AlGa<sub>2</sub>BN<sub>4</sub> [P-42m, no. 111], strained +1.5% in shear between [100] and [001]
functional: DFT (PBEsol)
calculated band gap E<sub>g</sub>: 2.89 eV

CdKRbTe<sub>2</sub> [I-4m2, no. 119]
functional: DD-r2SCANH
calculated band gap E<sub>g</sub>: 1.65 eV

ordered Sn<sub>0.5</sub>Si<sub>0.5</sub>PbO<sub>4</sub> [Immm, no. 71]
functional: r2SCAN meta-GGA
calculated band gap E<sub>g</sub>: 0.42 eV

AuAgN<sub>4</sub>Te<sub>2</sub> [P-1, no. 2]
functional: rVV10
calculated band gap E<sub>g</sub>: 0.42 eV

BAl<sub>4</sub>Sb<sub>3</sub>As<sub>2</sub> [R3m, no. 160]
functional: HSE06 hybrid DFT
calculated band gap E<sub>g</sub>: 0.00 eV

Ge<sub>3</sub>P<sub>4</sub> [P-43m, no. 215]
functional: DFT-LDA
remark: doubtful: the gap is so narrow that the bands may be crossed or inverted
calculated band gap E<sub>g</sub>: 0.12 eV

PbAu<sub>3</sub>Ba<sub>2</sub> [Pmm2, no. 25]
functional: DFT (PBEsol)
calculated band gap E<sub>g</sub>: 0.00 eV

Cu<sub>2</sub>CaC<sub>2</sub> [Fddd, no. 70]
functional: HSE06 hybrid DFT
calculated band gap E<sub>g</sub>: 0.00 eV

PdScSi [P6<sub>3</sub>/mmc, no. 194], lattice fixed to that of LaPdSi
functional: HISS
calculated band gap E<sub>g</sub>: 0.00 eV
expt.: unstrained PdScSi (Pnma): band gap 0 eV (a metal, no gap)

ZnAuYLa [F-43m, no. 216]
functional: MS2
calculated band gap E<sub>g</sub>: 0.00 eV

KCl2F [P4/mmm]
functional: DD-r2SCANH
calculated band gap E<sub>g</sub>: 5.64 eV

AlZn<sub>4</sub>Sc [F-43m, no. 216]
functional: OFR2
calculated band gap E<sub>g</sub>: 0.00 eV

PdZr<sub>2</sub>Sb<sub>3</sub> [P-4m2, no. 115], (001) plane strained biaxially by +3%, remaining dimensions unchanged
functional: HSE06 hybrid DFT
calculated band gap E<sub>g</sub>: 0.00 eV

D019 Mn<sub>3</sub>Ge, uniaxial [0001] strain of -2.25%
functional: HSE06 hybrid DFT
calculated band gap E<sub>g</sub>: 0.00 eV
expt.: unstrained Mn3Ge (phase not stated): band gap 0 eV (a metal, no gap)

AgNaF<sub>6</sub> [R-3, no. 148], uniaxial [1-100] strain of +2%
functional: GW (G₀W₀@HSE06)
calculated band gap E<sub>g</sub>: 6.05 eV

Zr<sub>3</sub>MgN [Pmmm, no. 47], biaxially strained by -1.2% in the (100) plane
functional: HISS
calculated band gap E<sub>g</sub>: 0.00 eV

AgBO<sub>2</sub> [C2/m, no. 12]
functional: r2SCAN meta-GGA
calculated band gap E<sub>g</sub>: 2.04 eV

Ag9Au [P4/mmm]
functional: DFT (PBEsol)
calculated band gap E<sub>g</sub>: 0.00 eV

NiCoLa<sub>2</sub>Se<sub>6</sub> [R-3, no. 148]
functional: optB88-vdW
calculated band gap E<sub>g</sub>: 0.00 eV

Cu<sub>3</sub>Ag<sub>2</sub>Pt [P-6m2, no. 187]
functional: PBEsol+SOC
calculated band gap E<sub>g</sub>: 0.00 eV

CaSe [R3m, no. 160]
functional: HSE06 hybrid DFT
calculated band gap E<sub>g</sub>: 3.18 eV
expt.: CaSe (Fm-3m): band gap 3.85 eV

RbBrF<sub>2</sub> [P6<sub>3</sub>/mmc, no. 194], strained +2.25% in shear between [0001] and [1-100]
functional: DFT-LDA
calculated band gap E<sub>g</sub>: 2.69 eV

ZnCu<sub>2</sub>Br<sub>4</sub> [P-42m, no. 111], external pressure of 1.5 GPa
functional: PBEsol+D3(BJ)-ATM
calculated band gap E<sub>g</sub>: 1.22 eV

Al<sub>2</sub>AuPt<sub>3</sub>Y<sub>2</sub> [P3m1, no. 156], lattice fixed to that of Y<sub>2</sub>Pt<sub>3</sub>NiAl<sub>2</sub>
functional: N12-SX
calculated band gap E<sub>g</sub>: 0.00 eV